compound, symmetry, case, method, remark, result, experiment
triclinic ZnTlAlSe2STe, P1, -, PBEsol, -, vL (polycrystal) 3.309 km/s; polycrystalline transverse sound velocity 1.821 km/s; Debye characteristic temperature from elastic data 203.6 K, -
trigonal In2AlNAs2, P3m1, in the unit cell of In2AlNSb2, r2SCAN, -, lowest optical-branch frequency at the BZ center (negative for an imaginary mode) 47.94 cm-1, -
cubic Mg2Si, Fm-3m, uniaxially strained by +2% along [111], PET-OMat-S (machine-learned potential), -, volume per atom 21.7 Å3/atom, unstrained Mg2Si (Fm-3m): volume 21.22 Å³/atom (diffraction)
monoclinic N3SO2F, Cc, P = 0.5 GPa, HSE03, -, calculated lowest direct bandgap 5.863 eV, -
TlSbCl6, C2/m, -, HISS, -, calculated lowest direct bandgap 3.453 eV, -
monoclinic AgIn2Ga3S4Se4, P2, -, BLYP, -, "E_mix (ref. AgIn5S4Se4 and AgGa5S4Se4, both P-42m) 9.101 meV/atom", -
tetragonal Mg2ZrPt3, P4/mmm, -, r2SCAN, -, density ρ 12.23 g/cm³; average distance from each atom to its closest neighbor 2.762 Å; lattice parameter a 3.055 Å; c lattice constant 10.55 Å; average of the 12 shortest interatomic distances from the Zr site 2.932 Å, -
trigonal Nb2CuCS2, P3m1, P = 10 GPa, AM05, -, density of states N(E) averaged over approximately EF ± 0.2 eV 0.274 states/eV per atom, -
Y2Ag3, I4/mmm, -, LDA, -, density of states N(E) averaged over approximately EF ± 0.2 eV 0.650 states/eV per atom, -
tetragonal AlZrIn6, P4/mmm, -, PET-MAD-S 1.6 (machine-learned potential), -, lowest optical-branch frequency at the BZ center (negative for an imaginary mode) 50.58 cm-1, -
trigonal Sc6O, P-31m, uniaxially strained by -3% along [0001], r²SCAN-L, -, density of states N(E) averaged over approximately EF ± 0.2 eV 1.428 states/eV per atom; E_strain 7.889 meV/atom; axial stress under uniaxial loading (tensile positive) -3.844 GPa, -
A15 Cr3Si, -, biaxially strained by -3.6% in the (110) plane, PET-OMat-S (machine-learned potential), without LO-TO splitting, ω_max(Γ) 488 cm-1, -